Q: What does r2SCAN give for Mg4YAg (Pmma)?
A: The formation energy from the elements is -0.15 eV/atom.

Task: estimate the vdW-DF2 result for Hf5ScMn2Ru4 (I4/mmm).
Answer: electronic DOS in a window of about ±0.4 eV centered on the Fermi energy 0.699 states/eV per atom, spin polarisation near the Fermi level -19.99 % and largest single-site spin moment (m_max) 0.416 μ_B

Q: What does PBEsol give for the (11-20) face of rhombohedral Co3IrNi (R3m) (6.4 Å film)?
A: The electronic DOS in a window of about ±0.2 eV centered on the Fermi energy is 1.321 states/eV per atom, the spin polarisation near the Fermi level is -38.33 % and the largest single-site spin moment (m_max) is 1.910 μ_B.

Q: What does r2SCAN give for the (11-20) surface of Ru5Ni3 (P-6m2) (5.3 Å film)?
A: The average nearest-neighbor distance is 2.441 angstrom, the vertical distance between the film's topmost and bottommost nuclei is 3.839 angstrom and the minimum nearest-neighbour distance is 2.387 angstrom.

Q: What does rev-vdW-DF2 give for the (100) surface of MgLaIrGe2 (I-4m2) (10.4 Å film)?
A: The electronic DOS in a window of about ±0.2 eV centered on the Fermi energy is 0.538 states/eV per atom.

Q: What does PET-OMat-S (machine-learned potential) give for cubic AuInSn (F-43m)?
A: The isotropic shear modulus μ (Hill approximation) is 14.88 GPa, the Young's modulus E in the Hill approximation is 40.67 GPa, the elastic stiffness constant C11 is 70.55 GPa, the elastic stiffness constant C12 is 40.85 GPa, the elastic stiffness constant C44 is 14.90 GPa and the ν (Hill average) is 0.366.

Q: What does r2SCAN+SOC give for a neutral Sr antisite on the Al site in trigonal Al2NbO9Sr3 (P-3m1) (45-atom cell) (remark: doubtful: this method may have relaxed the cell to another structure than the given one)?
A: The electronic DOS in a window of about ±0.4 eV centered on the Fermi energy is 0.184 states/eV per atom.

Experiment gives FeNi2 (alloy, Fm-3m) a saturation moment per atom of 1.444 μB (2 K, SQUID).
Q: What does r2SCAN give for FeNi2 (I41/amd)?
A: The net magnetic moment μ is 1.48 Bohr magnetons per atom.

Task: estimate the LDA+U result for cubic AuSnTm (F-43m).
Answer: net magnetic moment μ 0.53 Bohr magnetons per atom

Task: estimate the HSEsol result for the (11-20) face of trigonal C3CrMoW (P3m1) (5.7 Å film).
Answer: theoretical bandgap energy 0.00 eV

Task: estimate the r2SCAN result for HfZr3W4Ag4 (I4mm).
Answer: theoretical bandgap energy 0.00 eV

Q: What does HSE12s give for a Nb-for-Ta substitution in orthorhombic Hf2MoSi2Ta (Pmc2_1) (1 in 4)?
A: The electronic DOS in a window of about ±0.4 eV centered on the Fermi energy is 0.219 states/eV per atom.

Task: estimate the r2SCAN+rVV10 result for a Co-for-Mg substitution in CaIrO3-type magnesium metasilicate (1 in 6).
Answer: total spin magnetic moment of the cell 3 μ_B and largest single-site spin moment (m_max) 2.648 μ_B

Task: estimate the PET-OMAD-S (machine-learned potential) result for orthorhombic BaGeMg (Pnma).
Answer: formation energy from the elements -0.52 eV/atom

Q: What does LDA give for a (001) film of Cr2ZrS4 (about 11 Å thick (on the ordered crystal's own axes), with Te for the outermost S)?
A: The vacuum work function is 4.73 eV.

Task: estimate the GAM result for a Ta-for-W substitution (10-fold site) in monoclinic Al4W (Cm) (1 in 6) (remark: doubtful: it includes the strain energy of another functional's geometry).
Answer: substitution energy -0.29 eV